{"compound": "monoclinic Se4SnZr", "space_group": "P21/m, no. 11", "method": "TASK", "hole effective mass mh* harmonically averaged over directions [m0]": 0.655}
{"compound": "tetragonal Cd4MgSe5", "space_group": "I-4, no. 82", "method": "GGA-PBEsol", "hole effective mass mh* harmonically averaged over directions [m0]": 0.223, "G_VRH [GPa]": 15.24, "VRH-averaged elastic modulus E [GPa]": 41.57, "single-crystal elastic constant C11 [GPa]": 67.35, "single-crystal elastic constant C12 [GPa]": 40.29}
{"compound": "monoclinic CsH5K4", "space_group": "C2/m, no. 12", "method": "GAM", "hole effective mass mh* harmonically averaged over directions [m0]": 1.712}
{"compound": "monoclinic Pt3S5Se", "space_group": "Cm, no. 8", "system": "atomically thin sheet, layer number N = 1", "method": "rVV10", "hole effective mass mh* harmonically averaged over directions [m0]": 1.482}
{"compound": "monoclinic Cd2HgMg2S5", "space_group": "Cm, no. 8", "method": "PBEsol+D3(BJ)", "hole effective mass mh* harmonically averaged over directions [m0]": 0.434}
{"compound": "H2InCl5", "space_group": "P1", "method": "rev-vdW-DF2", "hole effective mass mh* harmonically averaged over directions [m0]": 1.750}
{"compound": "trigonal Cl6LiRb2Ti", "space_group": "P-3m1, no. 164", "method": "HSE12s", "hole effective mass mh* harmonically averaged over directions [m0]": 3.303, "largest on-site spin moment [μ_B]": 0.877}
{"compound": "Ag2ZnGeSe4", "space_group": "C2", "method": "r²SCAN", "hole effective mass mh* harmonically averaged over directions [m0]": 0.227}
{"compound": "rhombohedral InNaSe2", "space_group": "R-3m, no. 166", "method": "r²SCAN", "hole effective mass mh* harmonically averaged over directions [m0]": 0.618}
{"compound": "tetragonal Ag2KO4V", "space_group": "I-42m, no. 121", "method": "optB88-vdW", "hole effective mass mh* harmonically averaged over directions [m0]": 1.209}
{"compound": "monoclinic gold(III) phosphate", "space_group": "C2/c, no. 15", "method": "GGA-PBEsol", "remark": "doubtful", "hole effective mass mh* harmonically averaged over directions [m0]": 2.187}
{"compound": "Mn3Al3SiGe2", "space_group": "Fmm2", "method": "GGA-PBEsol", "remark": "doubtful", "hole effective mass mh* harmonically averaged over directions [m0]": 1.004}
{"compound": "tetragonal AlGaSb2", "space_group": "I-42d, no. 122", "method": "r²SCAN+D4", "hole effective mass mh* harmonically averaged over directions [m0]": 0.138}
{"compound": "hexagonal ClH2Y", "space_group": "P6/mmm, no. 191", "method": "r²SCAN", "remark": "doubtful", "hole effective mass mh* harmonically averaged over directions [m0]": 0.125}
{"compound": "K2PtSe2", "space_group": "C2/m", "method": "r²SCAN", "remark": "doubtful", "hole effective mass mh* harmonically averaged over directions [m0]": 1.637}
{"compound": "orthorhombic BaHfSe3", "space_group": "Cmcm, no. 63", "method": "HLE16", "hole effective mass mh* harmonically averaged over directions [m0]": 0.997}
{"compound": "monoclinic S4TeZr", "space_group": "C2/m, no. 12", "system": "atomically thin sheet, layer number N = 1", "method": "LDA", "hole effective mass mh* harmonically averaged over directions [m0]": 0.248}
{"compound": "cubic BaHf2O6Pb", "space_group": "Fm-3m, no. 225", "method": "HSE", "remark": "doubtful", "hole effective mass mh* harmonically averaged over directions [m0]": 1.523}
{"compound": "monoclinic InMgN3Si", "space_group": "Cc, no. 9", "method": "r²SCAN", "hole effective mass mh* harmonically averaged over directions [m0]": 1.023}
{"compound": "tungstenite (tungsten disulphide)", "space_group": "P63/mmc, no. 194", "method": "GLLB-SC", "hole effective mass mh* harmonically averaged over directions [m0]": 0.693, "expt.": "WS2 (single layer, P63/mmc): hole mass 0.4 m_e (monolayer, film, 110 K, ARPES)"}
{"compound": "rhombohedral GaSe2Y", "space_group": "R-3m, no. 166", "method": "GLLB-SC", "hole effective mass mh* harmonically averaged over directions [m0]": 0.243}
{"compound": "Na4MgZnCl4Br4", "space_group": "Immm", "method": "WC", "remark": "doubtful", "hole effective mass mh* harmonically averaged over directions [m0]": 1.401}
{"compound": "Al2Ga2PAs2Sb", "space_group": "P1", "method": "optB88-vdW", "hole effective mass mh* harmonically averaged over directions [m0]": 0.143, "E_mix (ref. Ga4PAs2Sb and Al4PAs2Sb, both I-4) [meV atom⁻¹]": 3.871}
{"compound": "hexagonal nickel dioxide", "space_group": "P63mc, no. 186", "system": "atomically thin sheet, layer number N = 1", "method": "r²SCAN+rVV10", "hole effective mass mh* harmonically averaged over directions [m0]": 3.474}